Computed values

r2SCAN predicts that Rb5CoTeO2 (P4/mmm) has a theoretical widest gap in the density of states around E_F of 0.872 eV and a theoretical gap between the highest occupied and lowest unoccupied levels of 0.596 eV.
r2SCAN+rVV10 predicts that S substituting for O in HHgOF (P212121) (1 in 8) has a theoretical widest gap in the density of states around E_F of 1.512 eV and a theoretical gap between the highest occupied and lowest unoccupied levels of 1.512 eV.
HSE06 predicts that Si substituting for B in RbBC4N4 (I41/a) (1 in 4) has a theoretical widest gap in the density of states around E_F of 4.457 eV, a theoretical gap between the highest occupied and lowest unoccupied levels of 1.730 eV, a total spin magnetic moment of the cell of 1 μB and a max. atomic spin moment m_s of 0.130 μB.
HSE06 gives a Cl-on-Se substitution (Cl_{Se}) in ordered PbSnSe0.5Te1.5 (P1) (sublattice concentration 1/4) a theoretical widest gap in the density of states around E_F of 0.492 eV and a theoretical gap between the highest occupied and lowest unoccupied levels of 0.000 eV.
DD-r2SCANH gives a Pd-on-vanadium substitution (Pd_{V}) in zircon-type ScVO4 (I4_1/amd) (sublattice concentration 1/8) (remark: doubtful) a theoretical widest gap in the density of states around E_F of 2.567 eV. When undoped ScVO4 (I41/amd) is measured, the optical gap is 3.49 eV (77 K, lowest band of the luminescence excitation spectrum).
r2SCAN gives a Zr-on-Ni substitution (Zr_{Ni}) in wolframite-type NiMoO4 (sublattice concentration 1/4) (remark: not the ground state) a theoretical widest gap in the density of states around E_F of 0.987 eV and a theoretical gap between the highest occupied and lowest unoccupied levels of 0.000 eV. When undoped NiMoO4 (P2/c) is measured, the band gap is 1.7 eV (polycrystal, 295 K, optical reflectance edge).
HSE12s gives 1T-SnSe2 (P-3m1) a theoretical widest gap in the density of states around E_F of 1.286 eV and a theoretical gap between the highest occupied and lowest unoccupied levels of 1.286 eV. Experimentally, SnSe2 (P-3m1) has a band gap of 1.0 eV (n-type).
rMS-RPBEl predicts that a neutral Sn-on-Pb antisite (site 2 of 4) in Pb2SnS2Te (P3m1) (36-atom cell) (remark: doubtful: the cells may differ in a second way, such as a distortion that only some of them made, so their differences needn't come from the stated change) has a theoretical widest gap in the density of states around E_F of 0.381 eV and a theoretical gap between the highest occupied and lowest unoccupied levels of 0.381 eV.
r2SCAN+rVV10 gives a neutral vacancy on the Si sublattice (V_{Si}) (site 1 of 2) in BaSr2Mn2Si4O14 (C2) (cell size N_atoms = 46) (remark: doubtful) a theoretical widest gap in the density of states around E_F of 0.974 eV and a theoretical gap between the highest occupied and lowest unoccupied levels of 0.974 eV.
CAM-B3LYP gives a Bi-on-Te substitution (Bi_{Te}) (next to 4 Y) in SrY2Te4 (Cmcm) (sublattice concentration 1/16) (remark: doubtful: a hybrid seldom loses a moment, so this one has probably kept a false state from its start) a theoretical widest gap in the density of states around E_F of 1.270 eV, a theoretical gap between the highest occupied and lowest unoccupied levels of 0.000 eV, a total spin magnetic moment of the cell of 0.000 μB and a max. atomic spin moment m_s of 0.000 μB.
HSE06 gives a neutral vacancy on the O sublattice (V_{O}) (site 3 of 3) in KTaO3 (Cmmm) (cell size N_atoms = 30) (remark: doubtful: the moment doesn't fit the electron count, so bands are partly filled on this k-mesh) a theoretical widest gap in the density of states around E_F of 3.062 eV, a theoretical gap between the highest occupied and lowest unoccupied levels of 0.000 eV, a total spin magnetic moment of the cell of 1.5 μB and a max. atomic spin moment m_s of 0.188 μB. Measurements on undoped KTaO3 (Pm-3m) find a band gap of 3.6 eV (powder, diffuse reflectance absorption spectroscopy).
HSE06 gives a neutral vacancy on the Zn sublattice (V_{Zn}) in Cd2ZnSeTe2 (I-4m2) (cell size N_atoms = 30) a theoretical widest gap in the density of states around E_F of 1.483 eV and a theoretical gap between the highest occupied and lowest unoccupied levels of 0.000 eV.
SCAN predicts that C substituting for Ge in SnGeSi (I-4m2) (10% C) has a theoretical widest gap in the density of states around E_F of 0.256 eV and a theoretical gap between the highest occupied and lowest unoccupied levels of 0.256 eV.
SCAN+rVV10 predicts that neutral H in an interstitial position (H_{i}) in SrSnGeO5 (C2/c) (cell size N_atoms = 32) has a theoretical widest gap in the density of states around E_F of 2.954 eV and a theoretical gap between the highest occupied and lowest unoccupied levels of 0.000 eV.
HSE06 predicts that a neutral vacancy on the Lu sublattice (V_{Lu}) in NaLuRuH6 (F-43m) (cell size N_atoms = 36) has a theoretical widest gap in the density of states around E_F of 1.367 eV, a theoretical gap between the highest occupied and lowest unoccupied levels of 0.662 eV, a total spin magnetic moment of the cell of 3 μB and a max. atomic spin moment m_s of 0.640 μB.
HSE06 gives an As-on-Se substitution (As_{Se}) (site 4 of 7) in K2Bi8Se13 (P-1) (sublattice concentration 1/26) a theoretical widest gap in the density of states around E_F of 1.061 eV and a theoretical gap between the highest occupied and lowest unoccupied levels of 0.000 eV. In the lab, undoped K2Bi8Se13 (β, P21/m) shows an optical gap of 0.54 eV (approximate value, optical).